{"compound": "argon (Ar)", "space_group": "#225", "system": "at 4 GPa", "experimental value": "Ar (solid, Fm-3m) at ambient pressure: Poisson's ratio 0.25 (0 K, sonic)", "method": "LDA", "ν_VRH": 0.326}
{"compound": "Mo4Ru2Nb3", "space_group": "#164", "method": "r²SCAN", "ν_VRH": 0.327, "polycrystalline longitudinal sound velocity [km/s]": 6.097, "transverse wave speed c_T in a polycrystalline solid [km/s]": 3.095, "elastic Debye temperature θ_D [K]": 411.1}
{"compound": "RuMoNb2", "space_group": "#225", "method": "SOGGA11", "ν_VRH": 0.321, "polycrystalline longitudinal sound velocity [km/s]": 5.807, "transverse wave speed c_T in a polycrystalline solid [km/s]": 2.982, "elastic Debye temperature θ_D [K]": 394.3}
{"compound": "Mn2Fe2CoNi3", "space_group": "Fmmm", "method": "PET-OMat-S (machine-learned potential)", "ν_VRH": 0.227, "polycrystalline longitudinal sound velocity [km/s]": 5.211, "transverse wave speed c_T in a polycrystalline solid [km/s]": 3.098, "elastic Debye temperature θ_D [K]": 459.9}
{"compound": "Ga2Sc6N", "space_group": "#225", "method": "PBEsol", "ν_VRH": 0.220, "polycrystalline longitudinal sound velocity [km/s]": 6.185, "transverse wave speed c_T in a polycrystalline solid [km/s]": 3.704, "elastic Debye temperature θ_D [K]": 463.7}
{"compound": "Ga2Lu6N", "space_group": "#225", "method": "r²SCAN", "ν_VRH": 0.241, "polycrystalline longitudinal sound velocity [km/s]": 3.646, "transverse wave speed c_T in a polycrystalline solid [km/s]": 2.130, "elastic Debye temperature θ_D [K]": 252.4}
{"compound": "AgCo", "space_group": "#129", "method": "r²SCAN", "remark": "doubtful: it relaxed to a cell whose proportions differ from the given one's by over 8%", "ν_VRH": 0.355, "polycrystalline longitudinal sound velocity [km/s]": 4.359, "transverse wave speed c_T in a polycrystalline solid [km/s]": 2.069, "elastic Debye temperature θ_D [K]": 285.7}
{"compound": "half-Heusler LuNiSb", "space_group": "F-43m", "experimental value": "longitudinal speed of sound 4.5 km/s (polycrystal, 295 K, ultrasonic pulse measurement), transverse speed of sound 2.585 km/s (polycrystal, 295 K, ultrasonic pulse measurement)", "method": "r²SCAN", "ν_VRH": 0.233, "polycrystalline longitudinal sound velocity [km/s]": 4.503, "transverse wave speed c_T in a polycrystalline solid [km/s]": 2.658, "elastic Debye temperature θ_D [K]": 322.1}
{"compound": "HfAg3NaTe4", "space_group": "#215", "method": "PBEsol", "ν_VRH": 0.418, "polycrystalline longitudinal sound velocity [km/s]": 2.550, "transverse wave speed c_T in a polycrystalline solid [km/s]": 0.957, "elastic Debye temperature θ_D [K]": 102.6, "harmonic mean of the directional hole effective masses [mₑ]": 0.458}
{"compound": "PdCs2H6", "space_group": "#225", "method": "PBEsol", "ν_VRH": 0.318, "polycrystalline longitudinal sound velocity [km/s]": 2.402, "transverse wave speed c_T in a polycrystalline solid [km/s]": 1.240, "elastic Debye temperature θ_D [K]": 153.7}
{"compound": "WSi", "space_group": "P213", "method": "PBEsol", "ν_VRH": 0.271, "polycrystalline longitudinal sound velocity [km/s]": 5.915, "transverse wave speed c_T in a polycrystalline solid [km/s]": 3.313, "elastic Debye temperature θ_D [K]": 452.8}
{"compound": "Cu3ZrS4", "space_group": "#215", "method": "PBEsol", "ν_VRH": 0.292, "polycrystalline longitudinal sound velocity [km/s]": 3.820, "transverse wave speed c_T in a polycrystalline solid [km/s]": 2.072, "elastic Debye temperature θ_D [K]": 251.7}
{"compound": "TaIrCuIn", "space_group": "F-43m", "method": "vdW-DF-C09", "ν_VRH": 0.419}
{"compound": "Y2CaO4", "space_group": "#227", "system": "on the lattice of CaLa2O4", "method": "PBEsol", "ν_VRH": 0.192, "polycrystalline longitudinal sound velocity [km/s]": 5.573, "transverse wave speed c_T in a polycrystalline solid [km/s]": 3.440, "elastic Debye temperature θ_D [K]": 429.4}
{"compound": "Pb3Ge2Sn", "space_group": "#119", "method": "r²SCAN", "remark": "doubtful: two programs disagree under PBEsol", "ν_VRH": 0.321, "transverse wave speed c_T in a polycrystalline solid [km/s]": 1.508, "elastic Debye temperature θ_D [K]": 155.2}
{"compound": "Ta3Pd", "space_group": "Pm-3n", "method": "r²SCAN", "ν_VRH": 0.308, "polycrystalline longitudinal sound velocity [km/s]": 4.714, "transverse wave speed c_T in a polycrystalline solid [km/s]": 2.482, "elastic Debye temperature θ_D [K]": 319.9}
{"compound": "AgNb3", "space_group": "#223", "method": "optB88-vdW", "ν_VRH": 0.363, "polycrystalline longitudinal sound velocity [km/s]": 5.152, "transverse wave speed c_T in a polycrystalline solid [km/s]": 2.387, "elastic Debye temperature θ_D [K]": 305.3}
{"compound": "CdNi2Sc3", "space_group": "#123", "method": "PBEsol", "ν_VRH": 0.335, "polycrystalline longitudinal sound velocity [km/s]": 4.969, "transverse wave speed c_T in a polycrystalline solid [km/s]": 2.473, "elastic Debye temperature θ_D [K]": 320.2}
{"compound": "double perovskite TbNaCs2Cl6", "method": "PBEsol", "ν_VRH": 0.277, "polycrystalline longitudinal sound velocity [km/s]": 3.164, "transverse wave speed c_T in a polycrystalline solid [km/s]": 1.757, "elastic Debye temperature θ_D [K]": 186.6}
{"compound": "xenon (Xe)", "space_group": "#225", "method": "r²SCAN+D3(BJ)", "ν_VRH": 0.241}
{"compound": "rocksalt barium oxide", "experimental value": "Poisson's ratio 0.297 (rock salt, 298 K, adiabatic, Hill average of single-crystal constants, ultrasonic pulse), longitudinal speed of sound 4.523 km/s (rock salt, 298 K, adiabatic, Hill average of single-crystal constants, ultrasonic pulse), transverse speed of sound 2.43 km/s (rock salt, 298 K, adiabatic, Hill average of single-crystal constants, ultrasonic pulse), Debye temperature 296.4 K (rock salt, 280 K, from elastic constants, Hill average of single-crystal constants)", "method": "r²SCAN", "ν_VRH": 0.289, "polycrystalline longitudinal sound velocity [km/s]": 4.591, "transverse wave speed c_T in a polycrystalline solid [km/s]": 2.501, "elastic Debye temperature θ_D [K]": 299.7}
{"compound": "PdBa4", "space_group": "#221", "system": "on the lattice of Ba4Ni", "method": "LDA", "ν_VRH": 0.345, "polycrystalline longitudinal sound velocity [km/s]": 2.911, "transverse wave speed c_T in a polycrystalline solid [km/s]": 1.415, "elastic Debye temperature θ_D [K]": 137.8}
{"compound": "vanadium (V)", "space_group": "#223", "experimental value": "V (Im-3m): Poisson's ratio 0.365 (isotropic mean value), longitudinal speed of sound 6.023 km/s (293 K), transverse speed of sound 2774 m/s (293 K); V (bcc, Im-3m): Debye temperature 380 K (calorimetric)", "method": "PBEsol", "ν_VRH": 0.417, "polycrystalline longitudinal sound velocity [km/s]": 6.158, "transverse wave speed c_T in a polycrystalline solid [km/s]": 2.326, "elastic Debye temperature θ_D [K]": 332.3}
{"compound": "CrV4Ti", "space_group": "#216", "method": "PBEsol", "ν_VRH": 0.417, "polycrystalline longitudinal sound velocity [km/s]": 6.044, "transverse wave speed c_T in a polycrystalline solid [km/s]": 2.283, "elastic Debye temperature θ_D [K]": 323.9}